{"formula": "Cr3Mo (130)", "sg": "No. 63", "case": "no spin", "xc": "DFT (LDA)", "surface energy [J/m²]": 3.62}
{"formula": "Ag2NaCsTe2", "sg": "No. 164", "xc": "DFT-r2SCAN", "electronic permittivity by r2SCAN": 6.85}
{"formula": "Al2Pt2Y", "sg": "No. 139", "xc": "Meep, on r2SCAN", "wire-grid extinction ratio at 365 nm [dB]": 20.6, "wire-grid transmittance at 365 nm [%]": 65}
{"formula": "MnRa2S3", "sg": "No. 62", "xc": "r2SCAN+rVV10", "magnetic moment [μB per atom]": 0.00}
{"formula": "alpha-Mg2SiO4", "xc": "r2SCAN+rVV10", "lattice thermal conductivity in its best direction at 300 K by the Boltzmann equation in r2SCAN [W/(m K)]": 15.25}
{"formula": "Ga4RhNi3", "sg": "No. 146", "xc": "DFT-r2SCAN", "magnetic moment [μB per atom]": 0.00}
{"formula": "CuGd3O6", "sg": "No. 2", "xc": "HSE06, on the structure from r2SCAN+U, of the electrons alone, at long wavelengths", "refractive index": 2.177, "birefringence": 0.381}
{"formula": "Co4Ti3Mg", "sg": "No. 166", "xc": "DFT-r2SCAN", "volume [Å³ per atom]": 13.2}
{"formula": "SnGa2Te", "sg": "No. 122", "xc": "HSE06 with independent particles, at long wavelengths", "long-wave birefringence by independent particles on HSE06's bands": 0.054, "long-wave refractive index by independent particles on HSE06's bands": 3.58}
{"formula": "CrCuO2", "sg": "No. 166", "xc": "r2SCAN+U", "volume [Å³ per atom]": 10.9, "observed": "volume = 10.91 Å³/atom (diffraction)"}
{"formula": "GaLaOSe2", "sg": "No. 29", "xc": "derived from AMSET without the carriers' screening of phonons (r2SCAN's bands fitted to HSE06's, with spin-orbit coupling), and from the phonons' Boltzmann equation (r2SCAN)", "peak figure of merit with electrons at 900 K for the lattice scaled from 300 K": 0.112}
{"formula": "BiNd2Sb", "sg": "No. 166", "xc": "r2SCAN+rVV10", "remark": "4f moments left out", "magnetic moment [μB per atom]": 0.00}